Task: estimate the GW (G₀W₀@PBE) result for KTaO3 [Pm-3m].
Answer: computed smallest direct gap 4.113 eV
In experiments on KTaO3 (Pm-3m), the smallest direct gap is 4.35 eV (single crystal, spectroscopic ellipsometry).

Task: estimate the HSE06@PBE result for rhombohedral GaBAsSb [R3m] ((0001) plane strained biaxially by +1.6%).
Answer: computed smallest direct gap 1.296 eV

Task: estimate the HSE06@PBE result for tetragonal BaBe$_2$N$_2$ [I4/mcm].
Answer: computed smallest direct gap 2.528 eV

Task: estimate the DFT-LDA result for zinc-blende InP [F-43m].
Answer: computed smallest direct gap 0.405 eV
In experiments on InP (F-43m), the band gap is 1.3 eV (p-type).

Task: estimate the GW (G₀W₀@PBE) result for half-Heusler TiNiSn [F-43m] (at 2.5 GPa).
Answer: computed smallest direct gap 1.639 eV

Task: estimate the GLLB-SC result for zincblende cadmium(II) selenide (external pressure of 3 GPa).
Answer: computed smallest direct gap 1.585 eV
Experimentally, CdSe (zincblende, F-43m) at ambient pressure has a band gap of 1.7 eV (300 K).

Q: What does PW91 give for B1 barium monotelluride?
A: The computed smallest direct gap is 1.989 eV.

Q: What does HSE06@PBE give for wurtzite ZnO [P63mc] (+2% uniaxial strain along [0001], other dimensions held)?
A: The computed smallest direct gap is 2.495 eV.
Measurements on unstrained ZnO (wurtzite, P63mc) find a band gap of 3.35 eV (300 K, direct).

Q: What does HSE06+D3(BJ) give for w-indium mononitride ((0001) plane strained biaxially by -2.4%, remaining dimensions unchanged)?
A: The computed smallest direct gap is 0.839 eV.
When unstrained InN (P63mc) is measured, the band gap is 0.67 eV.

Q: What does GW (G₀W₀@PBE) give for antifluorite Na2Se [Fm-3m] (at 1 GPa)?
A: The computed smallest direct gap is 3.785 eV.

Task: estimate the r2SCAN meta-GGA result for trigonal CaCd$_2$As$_2$ [P$\bar{3}$m1] (in the unit cell of CaZn$_2$As$_2$).
Answer: computed smallest direct gap 0.953 eV

Task: estimate the PBE0@PBE result for NaN3 [R-3m] (at 10 GPa).
Answer: computed smallest direct gap 6.224 eV

Q: What does DFT (PBEsol) give for c-elemental silicon?
A: The computed smallest direct gap is 2.520 eV.
Experiment gives it a smallest direct gap of 3.4 eV (diamond, approximate).

Q: What does GW (G₀W₀@PBEsol) give for zinc-blende GaAs [F-43m] (at 4 GPa)?
A: The computed smallest direct gap is 1.776 eV.
Measurements on GaAs (F-43m) at ambient pressure find a band gap of 1.42 eV (300 K, bulk).

Q: What does DFT (PBEsol) give for rock-salt NaF [Fm-3m]?
A: The computed smallest direct gap is 6.181 eV.
Measurements on it find a band gap of 11.0 eV.

Task: estimate the WC result for cubic zinc telluride [F$\bar{4}$3m].
Answer: computed smallest direct gap 1.203 eV
Experimentally, ZnTe (F-43m) has a band gap of 2.26 eV (bulk).

Task: estimate the GW (G₀W₀@PBE) result for B3 beryllium monosulfide (external pressure of 9 GPa).
Answer: computed smallest direct gap 7.267 eV

Task: estimate the GW (G₀W₀@PBE) result for rocksalt calcium monosulfide [Fm$\bar{3}$m] (-1.2% strain applied along the [001] axis).
Answer: computed smallest direct gap 4.915 eV
Measurements on unstrained CaS (Fm-3m) find a smallest direct gap of 5.3 eV.

Q: What does HSE06@PBE give for trigonal CaMg$_2$Bi$_2$ [P$\bar{3}$m1] (external pressure of 2 GPa)?
A: The computed smallest direct gap is 1.363 eV.

Task: estimate the DFT-LDA result for cubic lithium zinc nitride [F$\bar{4}$3m] ((111) plane strained biaxially by -1.5%).
Answer: computed smallest direct gap 1.040 eV
When unstrained LiZnN (F-43m) is measured, the band gap is 1.98 eV (photoacoustic spectroscopy).

Task: estimate the DFT (PBEsol) result for trigonal ordered Mg$_{0.5}$Zn$_{0.5}$O [P3m1] ((0001) plane strained biaxially by +0.75%).
Answer: computed smallest direct gap 1.724 eV
In the lab, Mg0.5Zn0.5O (alloy, P63mc) shows a band gap of 4.5 eV (film).

Q: What does PBE0@PBE give for SrMg2As2 [P-3m1]?
A: The computed smallest direct gap is 2.974 eV.

Q: What does RPBE give for Al2PAs [P-4m2] (+4.5% biaxial strain in the (001) plane, other dimensions held)?
A: The computed smallest direct gap is 1.439 eV.

Task: estimate the HSE06 hybrid DFT result for antifluorite dipotassium selenide [Fm$\bar{3}$m].
Answer: computed smallest direct gap 3.266 eV

Q: What does PBEsol+D3(BJ) give for antifluorite dipotassium telluride?
A: The computed smallest direct gap is 2.392 eV.

Q: What does DFT (PBE) give for BaAg2S2 [I4/mmm]?
A: The computed smallest direct gap is 1.030 eV.

Q: What does PBE0@PBE give for 6H-carborundum [P6$_3$mc] (+1.6% strain applied along the [0001] axis)?
A: The computed smallest direct gap is 4.771 eV.
In experiments on unstrained SiC (3C, F-43m), the smallest direct gap is 6.0 eV (298 K).

Task: estimate the PBE0@PBE result for rocksalt barium monosulfide [Fm$\bar{3}$m].
Answer: computed smallest direct gap 3.877 eV
When BaS (Fm-3m) is measured, the smallest direct gap is 3.94 eV (NaCl type, single crystal, 2 K, direct gap at X point).

Q: What does HSE06@PBE give for famatinite-type In$_{0.25}$Ga$_{0.75}$P (in the unit cell of InAl$_3$P$_4$)?
A: The computed smallest direct gap is 2.125 eV.

Q: What does DFT (PBEsol) give for cubic aluminium arsenide (-0.5% strain applied along the [001] axis)?
A: The computed smallest direct gap is 1.860 eV.
As measured, unstrained AlAs (zincblende, F-43m) has a smallest direct gap of 3.14 eV (300 K, transmission).

Task: estimate the GW (G₀W₀@PBE) result for tetragonal In$_2$AlN$_3$ [I$\bar{4}$m2].
Answer: computed smallest direct gap 1.119 eV

Task: estimate the DFT (PBEsol) result for tetragonal AlBN$_2$ [P$\bar{4}$m2] ((001) plane strained biaxially by +4.5%, remaining dimensions unchanged).
Answer: computed smallest direct gap 2.756 eV